DFT results

Compound; Space group; System; Method; Remark; Result; experiment
Sb2Se2Te; R3m; -; DFT (LDA); -; formation energy per atom -0.2 eV per atom; -
baddeleyite-type TiO2; P21/c; -; DFT-PBE; -; computed E_g^dir 2.337 eV; TiO2 (anatase, I41/amd): smallest direct gap = 3.5 eV
Ag₆Cl₅I; Cmmm, no. 65; -; PET-OMAD-S (machine-learned potential); -; formation energy per atom -0.4 eV per atom; -
As₂Cd₂Eu; P3̄m1, no. 164; in the unit cell of BaCd₂As₂; DFT-PBEsol; -; largest on-site spin moment 6.625 Bohr magnetons; -
LiRbS; P6₃/mmc, no. 194; -; DFT-PBEsol; -; volume per atom 25 A^3/atom; LiRbS (P4/nmm): volume = 23.67 Å³/atom (diffraction)
CuH₂NaO₂; P4̄m2, no. 115; -; MS2; doubtful; density of states within about 0.2 eV of the Fermi energy 0.088 states/eV per atom; -
AlInSe₃; C2/m, no. 12; +3% strain applied along the [100] axis; DFT-PBEsol; -; volume per atom 24 A^3/atom; -
Nb₃Se₂Te₆W; P3m1, no. 156; -; DFT (r2SCAN); doubtful; density of states within about 0.4 eV of the Fermi energy 0.604 states/eV per atom; -